First-principles data

A15 trimolybdenum silicide [Pm-3n] | HSEsol | C33: 556 GPa | C44: 135 GPa | C66: 135 GPa; vs expt.: C44 130 GPa (single crystal, nanoindentation)
rhombohedral thallium arsenic selenide [R3m] | DFT (LDA) | C33: 38.6 GPa | C44: 8.6 GPa | C66: 8.2 GPa; vs expt.: C33 37.2 GPa (acoustic velocity), C44 8.15 GPa (acoustic velocity)
tetragonal CeCoIn₅ intermetallic [P4/mmm] | revPBE+D3 | C33: 141 GPa | C44: 44.3 GPa | C66: 52.3 GPa
α-tungsten monoboride [I4₁/amd] | AM05 | C33: 626 GPa | C44: 248 GPa | C66: 279 GPa
tetragonal copper(II) metaarsenite [P4₂/mbc] | r2SCAN0 | C33: 189 GPa | C44: 22.3 GPa | C66: 28.6 GPa
matlockite-type BaClF [P4/nmm] | r2SCAN+D3 | C33: 68.4 GPa | C44: 21.8 GPa | C66: 26.0 GPa; vs expt.: C33 65.6 GPa (sound velocities), C44 20.4 GPa (sound velocities), C66 23.8 GPa (sound velocities)
CTGS (catangasite) | AM05 | C33: 215 GPa | C44: 15.3 GPa | C66: 36.9 GPa; vs expt.: C33 225.1 GPa (impedance and pulse-echo), C44 41.7 GPa (296 K, at constant electric field), C66 40.6 GPa (impedance and pulse-echo)
chalcopyrite copper gallium disulfide | r2SCAN+rVV10 | C33: 123 GPa | C44: 54.2 GPa | C66: 54.7 GPa
scheelite-type lead(II) tungstate | vdW-DF3-opt2 | C33: 94.7 GPa | C44: 25.6 GPa | C66: 41.7 GPa
cubic nickel monoxide | BEEF-vdW | C33: 318 GPa | C44: 62.5 GPa | C66: 62.5 GPa; vs expt.: C44 105 GPa (298 K, ultrasonic)
elemental silicon | DFT (r2SCAN) | C33: 168 GPa | C44: 81.3 GPa | C66: 81.3 GPa; vs expt.: C33 165.7 GPa (single crystal, literature standard; sample axes, axes 1 and 2 not cube axes), C44 80 GPa (cubic, single crystal, 298 K, adiabatic)
UO2 [Fm-3m] | revTPSS | C33: 367 GPa | C44: 74.0 GPa | C66: 74.0 GPa; vs expt.: C44 62 GPa (fluorite, single crystal, 298 K)
BeAlSiO4(OH) [P21/c] | rVV10 | C33: 299 GPa | C44: 100 GPa | C66: 73.6 GPa
iridium | revTPSS | C33: 656 GPa | C44: 294 GPa | C66: 294 GPa; vs expt.: C44 256 GPa (single crystal, 300 K)
bismuthinite (bismuth trisulfide) [Pnma] | DFT (r2SCAN) | C33: 58.1 GPa | C44: 29.2 GPa | C66: 2.1 GPa
monoclinic lead(II) chromate | SCAN | C33: 74.8 GPa | C44: 26.9 GPa | C66: 17.3 GPa
corundum-type titanium sesquioxide | BLYP | C33: 290 GPa | C44: 89.7 GPa | C66: 88.3 GPa
rhombohedral CuSiO₃·H₂O [R-3] | PBE+D3 | C33: 159 GPa | C44: 38.7 GPa | C66: 38.9 GPa
rock salt ytterbium monotelluride | r2SCAN0 | C33: 99.6 GPa | C44: 21.5 GPa | C66: 21.5 GPa
fluorite cadmium(II) fluoride | BEEF-vdW | C33: 155 GPa | C44: 15.2 GPa | C66: 15.2 GPa; vs expt.: C44 21.75 GPa
GGG garnet | HSE06+D3 | C33: 298 GPa | C44: 92.4 GPa | C66: 92.4 GPa; vs expt.: C44 90.4 GPa (garnet, single crystal, 293 K)
body-centered orthorhombic beryllium dihydride | OFR2 | C33: 91.4 GPa | C44: 32.2 GPa | C66: 25.1 GPa
rock-salt LiCl [Fm-3m] | RPBE | C33: 40.3 GPa | C44: 23.5 GPa | C66: 23.5 GPa; vs expt.: C44 24.95 GPa (single crystal, 300 K)
Be4B [P4/nmm] | HSE06+D3 | C33: 352 GPa | C44: 201 GPa | C66: 129 GPa
half-Heusler ZrCoSb [F-43m] | vdW-DF3-opt2 | C33: 278 GPa | C44: 68.3 GPa | C66: 68.3 GPa
L12 Zr₃Al | MS2 | C33: 154 GPa | C44: 78.6 GPa | C66: 78.6 GPa
xenotime thulium orthophosphate | B3LYP | C33: 386 GPa | C44: 82.2 GPa | C66: 24.4 GPa; vs expt.: C44 67 GPa (zircon, earlier measurement), C66 16 GPa (zircon, earlier measurement)
MgCu2-type CaAl₂ | HSE06+D3 | C33: 135 GPa | C44: 50.2 GPa | C66: 50.2 GPa
orthorhombic osmium diboride [Pmmn] | AM05 | C33: 820 GPa | C44: 212 GPa | C66: 201 GPa
olivine-type beryllium aluminum oxide | HSE06+D3 | C33: 553 GPa | C44: 156 GPa | C66: 159 GPa
rock-salt LaTe [Fm-3m] | r2SCAN+D4 | C33: 151 GPa | C44: 9.5 GPa | C66: 9.5 GPa
orthorhombic dicalcium ferrite [Pnma] | PBE+D3 | C33: 196 GPa | C44: 59.4 GPa | C66: 56.6 GPa